Ti$_{3}$HfCN$_{3}$ (Amm2), +0.75% (100) biaxial strain | WC | density of states within about 0.2 eV of the Fermi energy: 0.377 states/eV per atom
CaCu$_{2}$GeSe$_{4}$ (I-4), lattice parameters set to CaCu$_{2}$SnSe$_{4}$ values | DFT-PBEsol | average nearest-neighbor distance ⟨d$_{NN}$⟩: 2.503 Å | average nearest-neighbor distance at the 4-coordinate Ge site: 2.458 Å
wurtzite InAs (P6$_{3}$mc), -1.5% (0001) biaxial strain | B3PW91 | theoretical bandgap energy: 0.54 eV [lab value: InAs (wurtzite, P63mc): band gap = 0.44 eV (nanostructure, 300 K, polarized photocurrent spectroscopy)]
TiNb2TaC4 (P2/m), +1.6% biaxial strain in the (010) plane | DFT-PBE | V/N: 11.2 A^3/atom
SnHfO$_{2}$S (P4/mmm), 6 GPa | DFT (r2SCAN) | hole effective mass m$_{h}$* harmonically averaged over directions: 0.118 m_0
In$_{2}$GaAlSe$_{6}$ (indium gallium aluminum selenide) (R3) | DFT (LDA) (remark: doubtful: it includes the strain energy of another functional's geometry) | formation enthalpy: -0.51 eV atom⁻¹
Ni$_{2}$Pb$_{3}$O$_{8}$ (nickel lead oxide) (C2) | PBE+U | lattice constant a: 9.086 Å | unit-cell parameter b: 6.746 Å | lattice constant c: 5.634 Å | lattice parameter β (conventional cell): 98.20 degrees
CuAu-ordered CuInS2 (P-4m2), +2% uniaxial strain along [100] | PET-OMAD-S (machine-learned potential) | V/N: 20.9 A^3/atom [lab value: unstrained CuInS2 (I-42d): volume = 21.04 Å³/atom (diffraction)]
ZrHfO4 (I-4m2), +1.5% biaxial strain in the (001) plane | PET-MAD-S 1.6 (machine-learned potential) | V/N: 14.4 A^3/atom
W-Pt compound W$_{3}$Pt (P2/m) | DFT-PBE | V/N: 16.1 A^3/atom
CO$_{2}$ (P3$_{1}$21) | HSE06@PBE | theoretical bandgap energy: 8.56 eV
Ga$_{3}$AlAs$_{4}$ (gallium aluminum arsenide) (Amm2), +6.75% [100]/[010] shear strain | MACE-MPA-0 (machine-learned potential) (remark: without LO-TO splitting) | highest Γ-point phonon frequency: 333 cm-1